First-principles data

In experiments on CuAl2 (I4/mcm), the volume is 14.96 Å³/atom (diffraction). optB86b-vdW gives fluorite-type CuAl2 a cell volume per atom of 15.9 Å³ per atom. Experiment gives unstrained PbZrO3 (Pbam) a volume of 14.27 Å³/atom (100 K, diffraction). rVV10 gives PbZrO3 (P4mm) (+3.6% biaxial strain in the (100) plane) a cell volume per atom of 15.7 Å³ per atom. MACE-MPA-0 (machine-learned potential) predicts that PtAl4 (Ccce) has a cell volume per atom of 18.0 Å³ per atom. Measurements on unstrained RuTe2 (Pnnm) find a volume of 22.66 Å³/atom (diffraction). PET-MAD-S 1.6 (machine-learned potential) gives marcasite-type RuTe2 (+3.6% axial strain in the [100] direction) a cell volume per atom of 23.5 Å³ per atom.